Calculated properties

crystal & symmetry & case & method & remark & result & expt. \\
\hline
rhombohedral LaBiO$_3$ & R3c & start: r²SCAN & GW (G0W0 from r2SCAN) & - & calculated VBM–CBM gap 4.8 eV & - \\
Bi2TiO5 & Cmc21 & - & HSE06 with spin-orbit coupling & - & calculated VBM–CBM gap 3.6 eV & - \\
Sb3S2 & R-3m & (01-12) surface & r2SCAN+rVV10 & perhaps lowered by a distortion & surface energy γ 0.2 J m⁻² & - \\
orthorhombic Rb$_3$Tl$_3$Bi$_2$ & Cmcm & - & r2SCAN+rVV10 & - & formation energy from the elements -0.3 eV/atom & - \\
orthorhombic YNi$_4$Si & Cmmm & (130)-oriented surface, without spin polarization & r2SCAN meta-GGA & - & work function Φ 4.2 eV & - \\
orthorhombic ordered Mg$_{0.5}$Cd$_{0.25}$Zn$_{0.25}$S & Pmn2$_1$ & - & r2SCAN+rVV10 & - & bulk elastic modulus 66 GPa & - \\
parakeldyshite (Na2ZrSi2O7) & P-1 & - & r2SCAN meta-GGA & - & formation energy from the elements -3.0 eV/atom & formation enthalpy -865.93 kcal/mol, or -3.1292 eV/atom (298 K) \\
Ba2CuF6 & Cmce & - & r2SCAN+U+rVV10 & - & volume per atom 15 Å^3/atom & volume 15.09 Å³/atom (diffraction) \\
LiAlTiO4 & Imma & - & r2SCAN meta-GGA & - & volume per atom 10 Å^3/atom & - \\
Ba16Ti7SnSe32 & Cm & - & HSEsol & - & formation energy from the elements -1.9 eV/atom & - \\
AuSb15Si16Te48 & P1 & (001) surface & r2SCAN+rVV10 & - & surface energy γ 0.1 J m⁻² & - \\
TeSe2O6 & P21/c & (001) surface & band alignment (HSE06, as a correction to r2SCAN+rVV10) & the crystal distorts in a learned potential & HSE06 minimum band offset relative to rutile TiO$_2$ -1.99 eV; HSE06 valence band offset E$_v$(rutile TiO$_2$) − E$_v$(material) -1.99 eV; HSE06 conduction band minimum of the most stable surface referenced to the rutile TiO$_2$ CBM 1.36 eV & - \\